Calculated properties

Compound & Symmetry & Case & Functional & Remark & Highest zone-center phonon [cm-1] & experiment \\
\hline
trigonal ordered InSe0.625S0.375 & No. 156 & - & PET-OMat-S+D3(BJ) (machine-learned potential) & without LO-TO splitting & 273 & - \\
rhombohedral MgSnN2 (magnesium tin nitride) & No. 160 & (11-20)-plane biaxial strain: +3% & DFT-LDA & without LO-TO splitting & 644 & - \\
InBP2 & P-4m2 & - & RPBE+D3 & without LO-TO splitting & 638 & - \\
gamma-cuprous bromide & - & under uniaxial strain of +1.6% in the [110] direction, other dimensions fixed & PET-MAD-S 1.6 (machine-learned potential) & without LO-TO splitting & 131 & unstrained CuBr (F-43m): highest zone-centre phonon 138 cm⁻¹ (single crystal, 80 K, Raman) \\